With PBE, we obtain for trigonal YbMg2Bi2 (space group P-3m1) (under -1.2% of biaxial strain in the (0001) plane) a lattice constant a of 4.708 Å and a lattice constant c of 7.714 Å. In experiments on unstrained YbMg2Bi2 (P-3m1), a = 4.732, c = 7.652 Å (single crystal, single-crystal X-ray diffraction at 200 K).
With PBE+D3(BJ), we obtain for a phosphorus atom occupying a tellurium lattice site in hexagonal TiMoS2Te2 (space group P-6m2) (1 in 8) a lattice constant a of 3.370 Å, a lattice constant c of 12.43 Å, a mean distance from the doped site to its 3 nearest neighbours of 2.380 Å and a change in volume per atom of -1.664 %.